Simulation summary

Task: estimate the HSE06+D3(BJ) result for seleninyl difluoride (P1) (pressurized to 3 GPa) (remark: without LO-TO splitting).
Answer: top zone-centre optical mode 1032 1/cm

Q: What does MS2 give for LiHfRhGe (F4̄3m)?
A: The theoretical smallest direct gap is 2.038 eV.

Q: What does PET-OMAD-S (machine-learned potential) give for Mg2Ge2P3N (C2)?
A: The polycrystalline shear wave velocity is 3.256 km s⁻¹ and the Debye temperature from elastic wave velocities is 407.8 K.

Task: estimate the rVV10 result for VTi₂S₃Se₃ (P3m1).
Answer: magnetization M 0.1 μ_B/atom

Task: estimate the HSE06 result for ilmenite-type ZnGeO3 (R-3) (+2.4% biaxial strain in the (0001) plane).
Answer: theoretical smallest direct gap 4.099 eV

Task: estimate the r2SCAN+D3(BJ) result for 3R-Ta2CS2 (R-3m).
Answer: lowest ω_opt(Γ) (< 0 if imaginary) 111.5 1/cm

Task: estimate the PBEsol result for W₂NiAl₃ (R3̄m).
Answer: mean atomic volume 14 Å³ per atom

In experiments on ZnGeP2 (I-42d), the volume is 20.05 Å³/atom (diffraction).
Q: What does SevenNet-0 (machine-learned potential) give for chalcopyrite zinc germanium diphosphide?
A: The mean atomic volume is 21 Å³ per atom.

Q: What does SCAN0 give for MgB₂C₂ (Pnnm) (remark: doubtful: the step to a band edge, which was taken from another method's bands, may not hold here)?
A: The theoretical E_gap is 3.1 eV.

Task: estimate the HSE06 result for Au₂ZnSiO₄ (I4̄) (remark: doubtful).
Answer: theoretical E_gap 0.5 eV

Q: What does r2SCAN give for ordered Mg₀.₂₅Cd₀.₂₅Hg₀.₅Se (P3m1) (remark: without LO-TO splitting)?
A: The top zone-centre optical mode is 285 1/cm.

Q: What does mBEEF give for ordered SrHf₀.₅Zr₀.₅O₃ (I4/m)?
A: The theoretical E_gap is 4.4 eV.

Task: estimate the r2SCAN result for VMoN₂ (Amm2).
Answer: mean atomic volume 9 Å³ per atom

Q: What does PBEsol give for ordered Ga₀.₄Al₀.₆P (R3m)?
A: The theoretical smallest direct gap is 1.930 eV.

Task: estimate the r2SCAN+D3(BJ)-ATM result for ordered Sc₀.₂₅In₀.₅Ga₀.₂₅N (Pmm2).
Answer: E_form -0.5 eV/atom

Q: What does GFN1-xTB (tight binding) give for Pb₅HgSe₃Te₃ (P3m1)?
A: The mean atomic volume is 27 Å³ per atom.

Q: What does PBEsol give for Ti₂WAl₃ (Cmmm)?
A: The E_form is -0.3 eV/atom.

Task: estimate the PET-MAD-S 1.6 (machine-learned potential) result for Sc₂Se (P6₃/mmc).
Answer: E_form -1.1 eV/atom

As measured, unstrained LuNi2B2C (I4/mmm) has a band gap of 0 eV (a metal, no gap).
Q: What does PBEsol+DMFT give for lutetium nickel borocarbide (I4/mmm) (+0.5% axial strain in the [001] direction)?
A: The theoretical E_gap is 0.0 eV.

Task: estimate the r2SCAN result for Ba₄MgTe₅ (R3̄m).
Answer: E_form -1.8 eV/atom

Q: What does PBEsol give for Sc₄SnC₂Sb (P6̄m2)?
A: The Hill-averaged shear modulus GH is 68.39 GPa, the VRH-averaged elastic modulus E is 168.0 GPa, the C11 is 205.3 GPa, the C12 is 62.18 GPa, the C13 is 48.58 GPa and the C33 is 200.0 GPa.

Q: What does r2SCAN give for La2AuO2 (I4/mmm) (on the lattice of Y2AuO2)?
A: The phonon contribution to the basal-plane electrical resistivity at 300 K is 9.916 μΩ·cm, the phonon-limited electrical resistivity ρc at 300 K is 367.0 μΩ·cm, the total EPC strength λ is 0.185 and the electron MFP at 300 K is 20.25 nm.

Q: What does r2SCAN give for Cu₂CdGeS₂Se₂ (C2)?
A: The E_form is -0.5 eV/atom.

Task: estimate the PBEsol result for RuAlO₄ (P2₁/c).
Answer: mean atomic volume 10 Å³ per atom